First-principles data

TlH3 [Pm-3m] / DFT-PBEsol / crystallographic density D_x 5.822 g/cm^3 / average nearest-neighbor distance 1.948 Å / unit-cell parameter a 3.896 Å / avg. NN distance at the Tl site (6 neighbors) 1.948 Å
Ba2TeSe [P4/mmm] / DFT-PBEsol / crystallographic density D_x 5.167 g/cm^3 / average nearest-neighbor distance 3.381 Å / average distance d_avg from Se to the 6 nearest atoms 3.381 Å / average distance d_avg from Te to the 6 nearest atoms 3.381 Å
rock-salt LaS, -2.4% biaxial strain in the (001) plane / DFT-PBEsol / crystallographic density D_x 6.061 g/cm^3 / average nearest-neighbor distance 2.833 Å / shortest S nearest-neighbour distance 2.833 Å / d_max from S to its first coordination shell 2.917 Å / lattice strain perpendicular to the (001) planes 0.502 % [measured: unstrained LaS (Fm-3m): density 5.75 g/cm³ (293 K)]
MoTaW2 [P4/mmm] / DFT-PBEsol / crystallographic density D_x 16.75 g/cm^3 / average nearest-neighbor distance 2.748 Å / unit-cell parameter a 4.486 Å / lattice parameter c 3.174 Å / avg. NN distance at the Mo site (8 neighbors) 2.748 Å
AgAlO2 [P63/mmc] / DFT-PBEsol / crystallographic density D_x 6.303 g/cm^3 / average nearest-neighbor distance 1.964 Å / unit-cell parameter a 2.883 Å / lattice parameter c 12.21 Å / avg. NN distance at the Al site (6 neighbors) 1.921 Å [measured: a = 2.896, c = 12.219 Å (2H, single crystal, X-ray diffraction)]
CuWAl6 [P4/mmm] / DFT-PBEsol / crystallographic density D_x 5.720 g/cm^3 / average nearest-neighbor distance 2.711 Å / unit-cell parameter a 3.834 Å / lattice parameter c 8.082 Å / avg. NN distance at the Cu site (12 neighbors) 2.751 Å
AgNCO [R3m] / DFT-r2SCAN / crystallographic density D_x 4.207 g/cm^3 / average nearest-neighbor distance 1.495 Å / unit-cell parameter a 3.645 Å / lattice parameter c 15.43 Å / avg. NN distance at the Ag site (6 neighbors) 2.519 Å
hcp Ru [P6_3/mmc] / DFT-PBEsol / crystallographic density D_x 12.60 g/cm^3 / average nearest-neighbor distance 2.630 Å / unit-cell parameter a 2.692 Å / lattice parameter c 4.243 Å / avg. NN distance at the Ru site (12 neighbors) 2.661 Å [measured: density 12.45 g/cm³ (wrought metal), a = 2.7, c = 4.27 Å]
Al2S3 [R-3c] / DFT-PBEsol / crystallographic density D_x 2.921 g/cm^3 / average nearest-neighbor distance 2.371 Å / unit-cell parameter a 6.023 Å / lattice parameter c 16.30 Å / avg. NN distance at the Al site (6 neighbors) 2.408 Å [measured: density 2.36 g/cm³ (γ)]
Ga2ScInN4 [R-3m] / DFT-PBEsol / crystallographic density D_x 6.930 g/cm^3 / average nearest-neighbor distance 2.176 Å / unit-cell parameter a 3.123 Å / lattice parameter c 30.24 Å / avg. NN distance at the Ga site (6 neighbors) 2.151 Å
fluorite-type SrCl2 [Fm-3m], +1% biaxial strain in the (001) plane / DFT-PBEsol / crystallographic density D_x 3.157 g/cm^3 / average nearest-neighbor distance 3.003 Å / shortest Cl nearest-neighbour distance 3.003 Å / d_max from Cl to its first coordination shell 3.003 Å / lattice strain perpendicular to the (001) planes -0.562 % [measured: unstrained SrCl2 (fluorite, Fm-3m): density 3.052 g/cm³ (300 K, X-ray)]
CrB-type YSi [Cmcm] / DFT-PBEsol / crystallographic density D_x 4.611 g/cm^3 / average nearest-neighbor distance 2.704 Å / unit-cell parameter a 4.236 Å / b 10.46 Å / lattice parameter c 3.804 Å / avg. NN distance at the Y site (15 neighbors) 3.339 Å [measured: density 4.54 g/cm³ (BCr type), a = 4.25 Å (on the paper's own axes)]
rock-salt NbC [Fm-3m], +2% biaxial strain in the (001) plane / DFT-PBEsol / crystallographic density D_x 7.651 g/cm^3 / average nearest-neighbor distance 2.211 Å / shortest Nb nearest-neighbour distance 2.211 Å / d_max from Nb to its first coordination shell 2.269 Å / lattice strain perpendicular to the (001) planes -0.635 % [measured: unstrained NbC (face-centred cubic, Fm-3m): density 7.82 g/cm³]
Hf2Ge [I4/mcm] / DFT-PBEsol / crystallographic density D_x 12.70 g/cm^3 / average nearest-neighbor distance 2.741 Å / unit-cell parameter a 6.549 Å / lattice parameter c 5.241 Å / avg. NN distance at the Ge site (10 neighbors) 2.765 Å [measured: a = 6.574, c = 5.361 Å (CuAl2 type)]
cubic CsCaBr3 / DFT-PBEsol / crystallographic density D_x 3.826 g/cm^3 / average nearest-neighbor distance 3.052 Å / unit-cell parameter a 5.637 Å / avg. NN distance at the Br site (2 neighbors) 2.818 Å [measured: a = 5.69 Å; CsCaBr3 (Pm-3m): density 3.72 g/cm³ (Eu2+-doped)]
Zn2HgSSe2 [I-4m2] / DFT-PBEsol / crystallographic density D_x 6.197 g/cm^3 / average nearest-neighbor distance 2.433 Å / unit-cell parameter a 4.016 Å / lattice parameter c 17.32 Å / avg. NN distance at the Zn site (4 neighbors) 2.401 Å